Calculated properties

Q: What does SCAN give for Y6Ru4ZnCd (space group P4/mmm) (1 + 1 superlattice) (remark: doubtful: it includes the strain energy of another functional's geometry)?
A: The formation energy per atom is -0.41 eV/atom.

Task: estimate the DFT-r2SCAN result for NbVReMoB4 (space group Amm2) (2 + 2 superlattice).
Answer: formation energy per atom -0.63 eV/atom

Task: estimate the DFT-PBEsol result for MnCo2Al (space group Fm-3m).
Answer: formation energy per atom -0.36 eV/atom
As measured, MnCo2Al (alloy, Pm-3m) has a formation enthalpy of -110.4 kJ/mol (298 K, high-temperature direct synthesis calorimetry).

Q: What does RPA@r2SCAN give for cesium cyanide (CsCN) (space group R3m)?
A: The formation energy per atom is -0.45 eV/atom.
When CsCN (Pm-3m) is measured, the formation enthalpy is -27 kcal/mol (298 K).